Simulation summary

| Formula | Space group | Functional | Result | measured |
|---|---|---|---|---|
| Pt | Fm-3m | DFT (PBEsol) | direction-averaged Drude plasma frequency 8.893 eV; orientation-averaged ρλ product 3.451 10⁻¹⁶ Ω m² | plasma energy = 6.6 eV (300 K, infrared Drude fit) |
| TcNi3 | Pm-3m | DFT (PBEsol) | direction-averaged Drude plasma frequency 5.321 eV; orientation-averaged ρλ product 5.015 10⁻¹⁶ Ω m²; alloy formation energy referenced to the Fm-3m phases of technetium and nickel 117.8 meV per atom; Poisson's ratio (Voigt–Reuss–Hill average) 0.331; longitudinal wave velocity of the polycrystalline aggregate 5.953 km s⁻¹; transverse sound velocity vt of the polycrystalline aggregate 2.990 km s⁻¹ | - |
| palladium | - | DFT (PBE) | direction-averaged Drude plasma frequency 7.039 eV; orientation-averaged ρλ product 4.339 10⁻¹⁶ Ω m² | plasma energy = 5.46 eV (Drude fit by eye to infrared optical constants) |
| L10 CuPd | P4/mmm | PW91 | direction-averaged Drude plasma frequency 5.725 eV; ab-plane unscreened plasma frequency 5.725 eV; Drude plasma frequency for light polarized along c 5.725 eV; orientation-averaged ρλ product 10.17 10⁻¹⁶ Ω m²; resistivity–mean free path product in the basal plane 10.20 10⁻¹⁶ Ω m²; ρλ product along [001] 10.11 10⁻¹⁶ Ω m² | - |
| metallic lithium | Im-3m | PBE+rVV10L | direction-averaged Drude plasma frequency 6.699 eV; orientation-averaged ρλ product 9.493 10⁻¹⁶ Ω m² | plasma energy = 6.4 eV (by fitting optical data) |
| body-centered cubic elemental sodium | - | optB88-vdW | direction-averaged Drude plasma frequency 6.270 eV; orientation-averaged ρλ product 13.75 10⁻¹⁶ Ω m² | plasma energy = 5.71 eV (bcc, optical) |
| NiPd3 | Pm-3m | DFT (PBEsol) | direction-averaged Drude plasma frequency 7.019 eV; orientation-averaged ρλ product 4.411 10⁻¹⁶ Ω m²; alloy formation energy referenced to the Fm-3m phases of nickel and palladium 29.06 meV per atom; Poisson's ratio (Voigt–Reuss–Hill average) 0.348; longitudinal wave velocity of the polycrystalline aggregate 5.070 km s⁻¹; transverse sound velocity vt of the polycrystalline aggregate 2.446 km s⁻¹ | - |
| L10 PdAu | P4/mmm | r2SCAN meta-GGA | direction-averaged Drude plasma frequency 6.338 eV; ab-plane unscreened plasma frequency 6.518 eV; Drude plasma frequency for light polarized along c 5.961 eV; orientation-averaged ρλ product 9.951 10⁻¹⁶ Ω m²; resistivity–mean free path product in the basal plane 8.898 10⁻¹⁶ Ω m²; ρλ product along [001] 13.04 10⁻¹⁶ Ω m² | - |
| AlPb | P4/mmm | DFT (PBE) | direction-averaged Drude plasma frequency 9.828 eV; ab-plane unscreened plasma frequency 10.01 eV; Drude plasma frequency for light polarized along c 9.445 eV; orientation-averaged ρλ product 7.349 10⁻¹⁶ Ω m²; resistivity–mean free path product in the basal plane 7.051 10⁻¹⁶ Ω m²; ρλ product along [001] 8.029 10⁻¹⁶ Ω m² | - |
| metallic lead | Fm-3m | DFT (PBEsol) | direction-averaged Drude plasma frequency 9.431 eV; orientation-averaged ρλ product 8.029 10⁻¹⁶ Ω m² | plasma energy = 7.36 eV (from a Drude fit to permittivity) |
| RhAl | R-3m | DFT (PBE) | direction-averaged Drude plasma frequency 4.855 eV; ab-plane unscreened plasma frequency 4.853 eV; Drude plasma frequency for light polarized along c 4.859 eV; orientation-averaged ρλ product 17.00 10⁻¹⁶ Ω m²; resistivity–mean free path product in the basal plane 17.03 10⁻¹⁶ Ω m²; ρλ product along [001] 16.93 10⁻¹⁶ Ω m² | - |